Simulation summary

compound	space group	method	remark	result	expt.
hexagonal K3Bi2(PO4)3	P63/m	r2SCAN	-	average volume per atom 14.8 A^3/atom	K3Bi2(PO4)3 (C2/c): volume 14.39 Å³/atom (293 K, diffraction)
tetragonal LiGaS2 (lithium thiogallate)	I-42d	r²SCAN+rVV10	-	average volume per atom 19.7 A^3/atom	LiGaS2 (Pna21): volume 19.90 Å³/atom (diffraction)
hexagonal CdTiTeO6	P6322	r2SCAN	-	crystallographic density D_x 5.64 g/cm³; energy relative to the most stable decomposition products 25 meV atom⁻¹; cohesion energy 4.68 eV per atom	-
trigonal TmAgTe2	P-3m1	HSEsol	4f levels left out	calculated smallest direct gap 1.77 eV	-